DFT results

Fe3TlTe3 in P63/m, +2% uniaxial strain along [0001] | LDA | magnetization M 0.87 μB per atom
CrRuPt2Cd2 in R3m | PET-OMat-S (machine-learned potential) | min. optical phonon freq. at Γ (imag. as negative) 41.79 cm^-1
cubic zinc sulphide in No. 225, under 12 GPa pressure | PBEsol (remark: doubtful) | DOS within ~0.2 eV of EF 0.133 states/eV per atom
tetragonal niobium arsenide in No. 109, -1.2% (001) biaxial strain | PBEsol (remark: without LO-TO splitting) | top zone-centre optical mode 280 cm^-1 [lab value: unstrained NbAs (non-centrosymmetric body-centred tetragonal (NbAs type), I41md): highest zone-centre phonon = 268.2 cm⁻¹ (single crystal, 300 K, polarized micro-Raman)]
orthorhombic Ti2SiGe3 in No. 21 | PBEsol | formation enthalpy -0.54 eV per atom
ZrMoO5 in I4mm | PBEsol | a-axis lattice constant 5.278 Å | c-axis lattice parameter 9.708 Å | ρ 3.281 g/cm^3 | mean nearest-neighbor separation 1.859 Å
Te in Pm-3m, -2% uniaxial strain along [110] | PBEsol | average volume per atom 31.2 Å^3/atom [lab value: unstrained Te (P3121): volume = 34.00 Å³/atom (diffraction)]
monoclinic Ge3Si5 in No. 6, under uniaxial strain of -0.8% in the [100] direction | PBE | a-axis lattice constant 6.748 Å | lattice parameter b 3.936 Å | c-axis lattice parameter 12.98 Å | ρ 3.452 g/cm^3 | mean nearest-neighbor separation 2.392 Å | shortest center-to-vertex distance in the Ge coordination polyhedron 2.391 Å
trigonal Cd2Cl3Br in No. 156 | PET-MAD-S 1.6+D3(BJ) (machine-learned potential) (remark: without LO-TO splitting) | top zone-centre optical mode 234 cm^-1
tetragonal WCrCN in No. 119, under 4 GPa pressure | PBEsol | ΔV/V0 -1.209 %
AgNiCu2 in P4mm | PBEsol | calculated energy band gap 0.00 eV
tetragonal Ag3Na5O4 in No. 139, lattice parameters set to In3Na5O4 values | PBE | mean nearest-neighbor separation 2.287 Å | mean Ag-site bond distance (CN = 2) 2.204 Å
orthorhombic PdPt2Te3 in No. 36 | r2SCAN (remark: doubtful: it includes the strain energy of another functional's geometry) | formation enthalpy -0.26 eV per atom
ScInAlN3 in P3m1, P3m1 order with 25% unlike pairs | PBEsol | electron band mass 0.59 m_0
gallium nitride | PET-OMAD-S (machine-learned potential) | average volume per atom 11.4 Å^3/atom [lab value: volume = 11.52 Å³/atom (diffraction)]
moschelite (HgI) in I4/mmm, +1.5% uniaxial strain along [100] | LDA | calculated Eg (direct) 1.602 eV
Pb2BiVO6 in P4/mmm, at 2 GPa | PBEsol (remark: not the ground state) | a-axis lattice constant 4.137 Å | c-axis lattice parameter 8.077 Å | ρ 9.253 g/cm^3 | mean nearest-neighbor separation 2.110 Å | shortest center-to-vertex distance in the Bi coordination polyhedron 2.068 Å | maximum distance from Bi to its first-shell neighbors 2.248 Å
SnSi3C4 in P3m1, +1.5% biaxial strain in the (0001) plane | HSE06@PBE | calculated energy band gap 2.12 eV
orthorhombic Sc2InN3 in No. 71, under 6 GPa pressure | PET-MAD-S 1.6 (machine-learned potential) (remark: without LO-TO splitting) | top zone-centre optical mode 577 cm^-1
rhombohedral Rb2TeCl3Br3 in No. 160 | PBEsol | direction-averaged hole mass mh (harmonic mean) 1.597 m_0
MgCuO2 in P4mm | rev-vdW-DF2 | ρ 3.798 g/cm^3 | mean nearest-neighbor separation 1.965 Å | a-axis lattice constant 3.897 Å | c-axis lattice parameter 10.35 Å | mean Cu-site bond distance (CN = 4) 1.965 Å
hexagonal LiGaGe in No. 186, +1% (0001) biaxial strain | PBEsol (remark: doubtful) | DOS within ~0.2 eV of EF 0.095 states/eV per atom
rhombohedral cadmium tin phosphide in No. 160, under uniaxial strain of -2.4% in the [1-100] direction | PBE+D3(BJ) | calculated energy band gap 0.00 eV [lab value: unstrained CdSnP2 (chalcopyrite, I-42d): band gap = 1.17 eV]
tetragonal Ca4NSbBr2 in No. 119, under 2 GPa pressure | PBEsol | ΔV/V0 -4.513 %